{"formula": "MnW3", "sg": "Cmmm", "xc": "PBEsol+SOC", "net spin moment [μB per atom]": 0.41}
{"formula": "CoFeWSi", "sg": "F-43m", "xc": "optB88-vdW", "net spin moment [μB per atom]": 0.62}
{"formula": "AlTi3Co4", "sg": "Im-3m", "case": "using the Co4Ti3Fe cell parameters", "xc": "PBEsol", "net spin moment [μB per atom]": 0.23}
{"formula": "Ti3W2C5", "sg": "P-6m2", "xc": "OFR2", "net spin moment [μB per atom]": 0.07}
{"formula": "PtNi3Fe2", "sg": "P4/mmm", "xc": "PBEsol+SOC", "net spin moment [μB per atom]": 1.22}
{"formula": "MnCaSi2O6", "sg": "R-3", "xc": "r2SCAN", "net spin moment [μB per atom]": 0.50}
{"formula": "Co2TiSc", "sg": "I4/mmm", "xc": "rev-vdW-DF2", "net spin moment [μB per atom]": 0.24}
{"formula": "AgAuNi2", "sg": "Fm-3m", "xc": "BEEF-vdW", "net spin moment [μB per atom]": 0.12}
{"formula": "Ag4NiRh", "sg": "Pmmm", "xc": "HSE06", "net spin moment [μB per atom]": 0.32}
{"formula": "L21 Co2MnSi", "case": "biaxial ε_∥ = +1.5%, (110) plane", "xc": "WC", "net spin moment [μB per atom]": 1.25, "experiment": "unstrained Co2MnSi (L2_1 full Heusler, Fm-3m): saturation moment per atom 1.268 μB (4 K, neutron diffraction)"}
{"formula": "VZnF6", "sg": "R-3m", "xc": "r²SCAN-L", "net spin moment [μB per atom]": 0.12}
{"formula": "HfMnAuRh", "sg": "F-43m", "xc": "HSE06", "net spin moment [μB per atom]": 1.24}
{"formula": "ScCuNiSn", "sg": "F-43m", "case": "on the lattice of ScPtNiSn", "xc": "PBEsol", "net spin moment [μB per atom]": 0.00}
{"formula": "MoV2TiO6", "sg": "R3", "case": "(11-20) plane strained biaxially by +2.4%, remaining dimensions unchanged", "xc": "HSE06", "remark": "doubtful", "net spin moment [μB per atom]": 0.20}
{"formula": "Bi2TbLi3", "sg": "P-3m1", "xc": "r2SCAN", "net spin moment [μB per atom]": 0.99}
{"formula": "Mn3Si", "sg": "Pm-3n", "case": "on the lattice of Mo3Si", "xc": "HISS", "net spin moment [μB per atom]": 2.99}
{"formula": "Ga2Mn4VTa", "sg": "I4/mmm", "xc": "PBEsol", "remark": "doubtful", "net spin moment [μB per atom]": 0.52}
{"formula": "In4Cu2Fe", "sg": "I4/mmm", "xc": "PBEsol", "remark": "not the ground state", "net spin moment [μB per atom]": 0.19}
{"formula": "Ba2NiSeO6", "sg": "Fm-3m", "xc": "LDA", "remark": "not the ground state", "net spin moment [μB per atom]": 0.19}
{"formula": "Fe2Sb", "sg": "P4/nmm", "xc": "HSE03", "net spin moment [μB per atom]": 1.97}
{"formula": "MnCrNb2", "sg": "Fm-3m", "case": "using the Nb2CrRu cell parameters", "xc": "r2SCAN", "net spin moment [μB per atom]": 0.19}
{"formula": "Zn4FeMn", "sg": "P4/mmm", "case": "+0.8% axial strain in the [100] direction", "xc": "PBEsol", "net spin moment [μB per atom]": 0.80}
{"formula": "CrRh2Sn", "sg": "I4/mmm", "case": "+2% uniaxial strain along [110]", "xc": "TM", "net spin moment [μB per atom]": 0.00}
{"formula": "Pt9NiMn2", "sg": "P-3m1", "case": "biaxial ε_∥ = +2.4%, (0001) plane", "xc": "HSE06", "net spin moment [μB per atom]": 1.07}